Relaxed structures from a DFT study of interstitial Pd in AlP (F-43m)

They can include metastable forms and reference structures, such as a clean host or a free molecule. Learned potentials proposed many of the starting structures, and made any amorphous part.

A periodic cell (Al27P27Pd, charge +4), relaxed in DD-RSH-CAM with forces of up to 0.17 eV/Å left:
55
Lattice="-8.2175 0 8.2175 0 8.2175 8.2175 -8.2175 8.2175 0" pbc="T T T"
Al -0.101 0.085 0.033
Al -5.399 5.418 0.123
Al -2.682 0.086 2.613
Al -0.094 2.674 2.617
Al -5.449 2.742 2.748
Al -2.741 5.452 2.746
Al -8.167 5.457 2.769
Al -5.454 8.177 2.765
P -4.096 4.097 4.11
P -6.825 6.831 4.111
P -9.568 9.558 4.145
Al -0.166 5.448 5.426
Al -5.466 0.166 5.45
Al -8.189 2.746 5.487
Al -2.747 2.739 5.453
Al -10.815 5.424 5.538
Al -5.466 5.461 5.468
Al -8.169 8.178 5.483
Al -2.751 8.187 5.478
Al -5.41 10.836 5.532
P -6.823 4.098 6.84
P -4.103 6.821 6.831
P -9.54 6.851 6.869
P -6.844 9.55 6.863
P -12.27 9.56 6.887
P -9.57 12.274 6.877
Al -5.485 2.739 8.192
Al -8.189 5.452 8.196
Al -2.756 5.476 8.186
Al -10.904 8.185 8.249
Al -5.455 8.185 8.187
Al -8.172 10.924 8.238
P -9.598 4.118 9.553
P -12.284 6.848 9.61
P -6.86 6.856 9.554
P -15.011 9.553 9.582
P -9.561 9.58 9.594
P -4.13 9.589 9.553
P -12.282 12.273 9.586
P -6.838 12.292 9.61
P -9.569 14.989 9.581
Al -5.497 5.463 10.775
Al -8.208 8.204 10.946
Al -10.917 10.927 10.982
P -9.6 6.855 12.29
P -12.296 9.553 12.309
P -6.861 9.593 12.293
P -9.544 12.296 12.315
P -15.019 12.182 12.359
P -12.181 15.009 12.354
Pd -14.017 14.031 13.372
P -9.599 9.588 15.018
P -12.318 12.325 15.049
P -15.024 15.002 15.2
Al -10.945 10.942 16.426

A periodic cell (Al27P27Pd, charge +3, net moment 1 μB), relaxed in DD-RSH-CAM with forces of up to 0.12 eV/Å left:
55
Lattice="-8.2175 0 8.2175 0 8.2175 8.2175 -8.2175 8.2175 0" pbc="T T T"
Al -8.216 8.216 0.004
Al -2.712 0.036 2.716
Al -5.477 2.759 2.747
Al -2.741 5.459 2.749
Al -5.502 8.194 2.721
P -4.109 4.105 4.111
P -6.854 6.818 4.108
P -9.579 9.61 4.114
Al -8.217 8.215 5.439
Al -5.506 0.036 5.505
Al -2.74 2.758 5.476
Al -5.476 5.459 5.474
Al -2.714 8.193 5.501
Al -10.867 5.617 5.579
Al -5.573 10.82 5.586
P -6.848 4.095 6.842
P -4.108 6.819 6.848
P -9.583 12.327 6.85
P -9.526 6.904 6.914
P -6.907 9.513 6.91
P -12.322 9.608 6.851
Al -10.928 2.728 8.209
Al -5.506 2.728 8.23
Al -8.218 5.431 8.219
Al -11.002 8.216 8.223
Al -5.431 8.218 8.217
Al -8.217 10.979 8.22
Al -10.929 13.722 8.23
P -6.912 6.907 9.524
P -9.528 9.513 9.529
P -9.586 4.096 9.597
P -12.327 6.819 9.591
P -15.064 9.565 9.585
P -4.112 9.608 9.589
P -12.317 12.307 9.635
P -6.852 12.328 9.59
P -9.591 15.085 9.587
Al -5.57 5.618 10.859
Al -10.861 10.819 10.855
Al -16.411 10.945 10.933
Al -8.238 13.722 10.93
Al -8.22 8.217 11.003
P -9.581 6.817 12.332
P -12.326 9.575 12.33
P -6.856 9.61 12.326
P -15.005 12.308 12.341
Pd -12.329 12.339 12.326
P -9.648 12.307 12.318
P -12.326 15.083 12.328
Al -8.241 10.945 13.724
Al -16.414 13.722 13.728
P -12.334 12.307 15.022
P -9.588 9.563 15.073
P -15.062 15.085 15.07
Al -13.723 13.721 16.427

A periodic cell (Al27P27Pd, charge +2), relaxed in DD-RSH-CAM with forces of up to 0.12 eV/Å left:
55
Lattice="-8.2175 0 8.2175 0 8.2175 8.2175 -8.2175 8.2175 0" pbc="T T T"
Al -8.217 8.217 0.004
Al -2.709 0.151 2.712
Al -5.488 2.775 2.736
Al -2.726 5.432 2.732
Al -5.504 8.074 2.718
P -4.108 4.108 4.111
P -6.896 6.768 4.12
P -9.534 9.671 4.118
Al -8.22 8.214 5.436
Al -5.508 0.15 5.508
Al -2.73 2.774 5.488
Al -5.491 5.431 5.49
Al -10.937 5.717 5.511
Al -2.708 8.071 5.509
Al -5.501 10.713 5.517
P -6.867 4.082 6.861
P -4.118 6.768 6.893
P -9.54 6.909 6.899
P -6.894 9.515 6.897
P -12.319 9.669 6.897
P -9.566 12.341 6.864
Al -8.218 5.445 8.219
Al -11.004 8.214 8.219
Al -5.43 8.216 8.221
Al -8.217 10.962 8.221
Al -13.734 10.96 8.287
Al -10.921 13.703 8.283
P -12.317 6.769 9.547
P -6.898 6.911 9.537
P -9.542 9.515 9.543
P -4.118 9.671 9.542
P -9.568 4.082 9.579
P -15.04 9.526 9.609
P -6.868 12.344 9.575
P -9.612 15.127 9.608
P -12.308 12.304 9.719
Al -5.503 5.716 10.923
Al -10.931 10.713 10.927
Al -16.355 10.958 10.922
Al -8.291 13.706 10.923
Al -8.216 8.215 11.005
P -9.538 6.767 12.321
P -12.323 9.371 12.332
P -6.902 9.672 12.321
P -14.919 12.303 12.35
P -9.734 12.306 12.309
Pd -12.329 12.352 12.327
P -12.33 15.287 12.323
Al -8.297 10.96 13.735
Al -16.36 13.706 13.735
P -12.343 12.304 14.938
P -9.61 9.525 15.049
P -15.042 15.128 15.049
Al -10.917 10.96 16.371
Al -13.731 13.705 16.373

A periodic cell (Al27P27Pd), relaxed in HSE06 with forces of up to 0.22 eV/Å left:
55
Lattice="-8.2175 0 8.2175 0 8.2175 8.2175 -8.2175 8.2175 0" pbc="T T T"
Al -0.04 0.055 0.022
Al -2.718 2.729 0.014
Al -2.704 0.061 2.686
Al -0.032 2.731 2.701
P -4.119 4.123 4.097
P -6.858 6.86 4.096
P -9.588 9.608 4.103
Al -5.484 0.024 5.462
Al -2.755 2.746 5.468
Al -5.487 5.491 5.466
Al -0.029 5.487 5.486
Al -8.226 8.223 5.467
Al -5.49 10.949 5.47
P -6.856 4.124 6.835
P -9.598 6.858 6.833
P -4.117 6.859 6.838
P -12.333 9.593 6.84
P -6.863 9.593 6.842
P -9.605 12.326 6.845
Al -5.485 2.749 8.201
Al -8.225 5.492 8.203
Al -2.749 5.488 8.209
Al -10.966 8.22 8.206
Al -5.486 8.223 8.206
Al -8.232 10.957 8.211
Al -5.507 13.705 8.222
P -9.595 4.128 9.576
P -12.34 6.858 9.574
P -6.856 6.859 9.575
P -15.068 9.605 9.58
P -9.597 9.587 9.578
P -4.12 9.606 9.569
P -12.33 12.329 9.574
P -6.866 12.327 9.582
P -9.593 15.08 9.572
Al -10.969 5.491 10.946
Al -5.468 5.495 10.931
Al -13.705 8.223 10.946
Al -8.228 8.218 10.947
Al -10.964 10.958 10.943
Al -5.488 10.964 10.949
Al -8.228 13.706 10.945
P -12.264 15.155 12.237
P -9.6 6.857 12.319
P -12.335 9.595 12.312
P -6.862 9.595 12.31
P -15.118 12.303 12.275
P -9.593 12.33 12.307
Al -10.968 8.225 13.685
Al -8.222 10.966 13.682
Al -10.953 13.711 13.664
Pd -13.679 13.806 13.674
P -9.599 9.604 15.048
P -12.295 12.297 15.1
P -15.142 15.14 15.115

A periodic cell (Al27P27Pd), relaxed in DD-RSH-CAM with forces of up to 0.22 eV/Å left:
55
Lattice="-8.2175 0 8.2175 0 8.2175 8.2175 -8.2175 8.2175 0" pbc="T T T"
Al -0.041 0.054 0.022
Al -2.719 2.729 0.014
Al -2.704 0.06 2.686
Al -0.032 2.731 2.701
P -4.119 4.123 4.097
P -6.858 6.86 4.096
P -9.589 9.608 4.103
Al -5.484 0.023 5.462
Al -2.755 2.746 5.468
Al -5.487 5.49 5.467
Al -0.028 5.487 5.486
Al -8.226 8.222 5.467
Al -5.49 10.95 5.471
P -6.856 4.124 6.835
P -9.598 6.858 6.833
P -4.117 6.859 6.838
P -12.333 9.593 6.84
P -6.862 9.593 6.842
P -9.606 12.326 6.845
Al -5.485 2.748 8.201
Al -8.225 5.491 8.203
Al -2.749 5.488 8.209
Al -10.966 8.219 8.207
Al -5.486 8.223 8.206
Al -8.232 10.957 8.211
Al -5.507 13.705 8.222
P -9.595 4.128 9.576
P -12.34 6.858 9.574
P -6.855 6.859 9.575
P -15.068 9.605 9.58
P -9.597 9.588 9.578
P -4.12 9.606 9.569
P -12.33 12.329 9.573
P -6.866 12.327 9.582
P -9.593 15.081 9.572
Al -10.969 5.491 10.946
Al -5.468 5.494 10.931
Al -13.705 8.223 10.946
Al -8.228 8.217 10.947
Al -10.964 10.958 10.944
Al -5.488 10.964 10.949
Al -8.228 13.706 10.945
P -12.264 15.156 12.237
P -9.6 6.857 12.319
P -12.335 9.595 12.313
P -6.862 9.595 12.31
P -15.118 12.303 12.274
P -9.593 12.33 12.307
Al -10.968 8.224 13.685
Al -8.222 10.966 13.682
Al -10.953 13.711 13.664
Pd -13.678 13.807 13.674
P -9.599 9.604 15.049
P -12.294 12.298 15.1
P -15.141 15.141 15.115
